Computed values

| compound | symmetry | case | method | volume [Å³ per atom] | experiment |
|---|---|---|---|---|---|
| Mo2Cu3Ni3 | P-6m2 | - | PBEsol | 12.0 | - |
| Ba2Au2Te2Se | C2/m | - | HSE06 | 35.6 | - |
| TiSnPtSe6 | P312 | pressurized to 6 GPa | rev-vdW-DF2 | 20.9 | - |
| PtTi | R-3m | - | PBEsol | 15.3 | PtTi (Pm-3m): volume 16.26 Å³/atom (diffraction) |